Calculated properties

Al3Ga4N4P3 (Imm2), ε_[010] = +3%, uniaxial; r2SCAN+rVV10; lattice constant a 3.478 Å; lattice constant b 3.582 Å; lattice constant c 33.07 Å; density 4.102 g/cm³; mean distance to the nearest neighbour 2.086 Å; shortest distance from P to its first shell of neighbours 2.280 Å
LuScCu2O2Se2 (P4mm), ε_[110] = -4.5%, uniaxial; r²SCAN; lattice constant a 3.696 Å; lattice constant c 8.849 Å; density 7.390 g/cm³; mean distance to the nearest neighbour 2.305 Å; shortest distance from O to its first shell of neighbours 2.093 Å; longest distance from O to its first shell of neighbours 2.186 Å
CuV2O6 (P-1), ε_[001] = +1%, uniaxial; HSE06; lattice constant a 3.588 Å; lattice constant b 5.062 Å; lattice constant c 6.863 Å; density 3.648 g/cm³; mean distance to the nearest neighbour 1.718 Å; shortest distance from O to its first shell of neighbours 1.628 Å; vs measured: CuV2O6 (P-1): a = 3.543 Å (diffraction, on the paper's own axes)
Ti2RuNiBi2 (I-42d); HSE06; lattice constant a 6.117 Å; lattice constant c 12.19 Å; density 9.805 g/cm³; mean distance to the nearest neighbour 2.594 Å; shortest distance from Bi to its first shell of neighbours 2.586 Å; longest distance from Bi to its first shell of neighbours 3.085 Å
UPd5Al2 (I4/mmm); PBEsol; lattice constant a 4.126 Å; lattice constant c 14.68 Å; density 10.95 g/cm³; mean distance to the nearest neighbour 2.655 Å
FePd8Cu2 (C2/m), (001) biaxial strain, ε = -1%; PBEsol; lattice constant a 13.49 Å; lattice constant b 3.808 Å; lattice constant c 6.121 Å; density 11.40 g/cm³; mean distance to the nearest neighbour 2.632 Å; shortest distance from Fe to its first shell of neighbours 2.640 Å
LaNiO3 (Imma), (001) biaxial strain, ε = -1.5%; r²SCAN; lattice constant a 5.298 Å; lattice constant b 7.464 Å; lattice constant c 5.537 Å; density 7.450 g/cm³; mean distance to the nearest neighbour 2.016 Å; shortest distance from Ni to its first shell of neighbours 1.894 Å; vs measured: unstrained LaNiO3 (rhombohedral, R-3c): density 7.219 g/cm³
VHf2TaSi4 (Pmmm), 6 GPa; r²SCAN; lattice constant a 3.613 Å; lattice constant b 4.486 Å; lattice constant c 7.479 Å; density 9.606 g/cm³; mean distance to the nearest neighbour 2.566 Å; shortest distance from V to its first shell of neighbours 2.508 Å
Co6SiSb (P4/mmm), ε_[001] = -0.75%, uniaxial; PBEsol; lattice constant a 3.566 Å; lattice constant c 6.975 Å; density 9.427 g/cm³; mean distance to the nearest neighbour 2.431 Å; shortest distance from Si to its first shell of neighbours 2.400 Å; longest distance from Si to its first shell of neighbours 2.521 Å
1T-HfTe2 (P-3m1), ε_[11-20] = -1.6%, uniaxial; r2SCAN+D3(BJ); lattice constant a 3.960 Å; lattice constant c 6.780 Å; density 7.899 g/cm³; mean distance to the nearest neighbour 2.869 Å; shortest distance from Te to its first shell of neighbours 2.869 Å; longest distance from Te to its first shell of neighbours 2.880 Å; vs measured: unstrained HfTe2 (1T, P-3m1): a = 3.95, c = 6.69 Å
In2Se (Fmm2), 1.5 GPa; PBEsol; lattice constant a 4.405 Å; lattice constant b 11.39 Å; lattice constant c 5.983 Å; density 6.829 g/cm³; mean distance to the nearest neighbour 2.850 Å; shortest distance from In to its first shell of neighbours 2.850 Å; vs measured: In2Se (phase not stated) at ambient pressure: density 6.17 g/cm³
VHf2NbO8 (Cmm2); r²SCAN; lattice constant a 6.690 Å; lattice constant b 6.728 Å; lattice constant c 6.269 Å; density 7.401 g/cm³; mean distance to the nearest neighbour 2.007 Å
Y4Ag2InGa (R-3m); r²SCAN; lattice constant a 5.171 Å; lattice constant c 25.28 Å; density 6.435 g/cm³; mean distance to the nearest neighbour 3.106 Å
Ti8In (I4/mmm); r²SCAN; lattice constant a 8.941 Å; lattice constant c 3.991 Å; density 5.182 g/cm³; mean distance to the nearest neighbour 2.844 Å
Gd10CoSnSb4 (I422); PBE+U; lattice constant a 12.06 Å; lattice constant c 6.164 Å
TiSn3S4Se4 (Pm); r2SCAN+rVV10; lattice constant a 6.451 Å; lattice constant b 3.682 Å; lattice constant c 12.18 Å; density 4.868 g/cm³; mean distance to the nearest neighbour 2.572 Å; β of the conventional cell 90.36 °
K3NaNb4O12 (Im-3m), (111) biaxial strain, ε = -2.4%; r²SCAN; lattice constant a 7.897 Å; density 4.753 g/cm³; mean distance to the nearest neighbour 2.128 Å; shortest distance from Nb to its first shell of neighbours 1.974 Å; longest distance from Nb to its first shell of neighbours 1.975 Å; strain normal to the (111) plane 2.056 %
Ta2Ni5Pd5 (Pmmm); r²SCAN; lattice constant a 3.717 Å; lattice constant b 3.849 Å; lattice constant c 11.31 Å; density 12.19 g/cm³; mean distance to the nearest neighbour 2.621 Å; shortest distance from Ta to its first shell of neighbours 2.550 Å
HfGeN2O (Cc), -1% biaxial strain in the (001) plane; HSE06; lattice constant a 10.07 Å; lattice constant b 6.107 Å; lattice constant c 5.459 Å; density 5.839 g/cm³; mean distance to the nearest neighbour 1.812 Å; shortest distance from O to its first shell of neighbours 1.748 Å
FeMnPt3Ni (P4mm), at 4 GPa; PBEsol (remark: not the ground state); lattice constant a 2.674 Å; lattice constant c 10.91 Å; density 16.07 g/cm³; mean distance to the nearest neighbour 2.616 Å; shortest distance from Fe to its first shell of neighbours 2.617 Å; longest distance from Fe to its first shell of neighbours 2.674 Å
ScMnFe2C (P4/mmm); PBEsol (remark: doubtful); lattice constant a 3.826 Å
Sr2RuFeO6 (C2/m), ε_[100] = -0.5%, uniaxial; HSE06 (remark: doubtful: a label or description may not fit the structure that was computed); lattice constant a 9.593 Å
D0a NbNi3, ε_[100] = -3%, uniaxial; r²SCAN; lattice constant a 4.089 Å; lattice constant b 5.099 Å; lattice constant c 4.564 Å; density 9.389 g/cm³; mean distance to the nearest neighbour 2.514 Å; shortest distance from Ni to its first shell of neighbours 2.498 Å; vs measured: NbNi3 (Pmmn): a = 4.26, b = 5.116, c = 4.565 Å (diffraction, on the paper's own axes)
TiNb11 (Cmmm), ε_[100] = -3%, uniaxial; r²SCAN; lattice constant a 4.527 Å; lattice constant b 14.29 Å; lattice constant c 6.642 Å; density 8.270 g/cm³; mean distance to the nearest neighbour 2.805 Å; longest distance from Nb to its first shell of neighbours 2.937 Å
C16H4Br4N4 (P-1); HSE06+D3; lattice constant a 6.085 Å; lattice constant b 6.069 Å; lattice constant c 11.33 Å; density 2.385 g/cm³; mean distance to the nearest neighbour 1.338 Å; shortest distance from Br to its first shell of neighbours 1.872 Å
HfCoSi (Pnma), (001) biaxial strain, ε = +2.4%; r²SCAN; lattice constant a 6.513 Å; lattice constant b 3.903 Å; lattice constant c 6.873 Å; density 10.10 g/cm³; mean distance to the nearest neighbour 2.458 Å; shortest distance from Hf to its first shell of neighbours 2.696 Å
alpha-Al4SiC4, ε_[0001] = -2%, uniaxial; HSE06; lattice constant a 3.276 Å; lattice constant c 21.24 Å; density 3.095 g/cm³; mean distance to the nearest neighbour 1.917 Å; shortest distance from Al to its first shell of neighbours 1.881 Å; longest distance from Al to its first shell of neighbours 2.136 Å; vs measured: unstrained Al4SiC4 (hexagonal, P63mc): density 3.03 g/cm³; unstrained Al4SiC4 (hexagonal, P63mc): a = 3.28, c = 21.7 Å (X-ray diffraction)
LaFeCN (P4/nmm), at 10 GPa; r²SCAN; lattice constant a 3.570 Å; lattice constant c 7.296 Å; density 7.885 g/cm³; mean distance to the nearest neighbour 1.867 Å; shortest distance from Fe to its first shell of neighbours 2.031 Å; longest distance from Fe to its first shell of neighbours 2.031 Å
KOsOCl4 (C2/m), ε_[010] = -1.6%, uniaxial; r2SCAN+D3(BJ); lattice constant a 12.18 Å; lattice constant b 3.647 Å; lattice constant c 7.268 Å; density 4.195 g/cm³; mean distance to the nearest neighbour 2.309 Å; shortest distance from O to its first shell of neighbours 1.823 Å
Cu2HgSnS2Te2 (Fmm2); r²SCAN; lattice constant a 8.383 Å; lattice constant b 8.403 Å; lattice constant c 11.65 Å; density 6.194 g/cm³; mean distance to the nearest neighbour 2.458 Å
VWB4 (Pmmm), -1% uniaxial strain along [100]; r²SCAN; lattice constant a 2.998 Å; lattice constant b 3.135 Å; lattice constant c 5.256 Å; density 9.346 g/cm³; mean distance to the nearest neighbour 1.927 Å; shortest distance from W to its first shell of neighbours 2.349 Å
Ir3RuO8 (Immm), +2% uniaxial strain along [100]; r²SCAN; lattice constant a 6.423 Å; lattice constant b 6.303 Å; lattice constant c 6.302 Å; density 10.49 g/cm³; mean distance to the nearest neighbour 1.952 Å; shortest distance from Ru to its first shell of neighbours 1.946 Å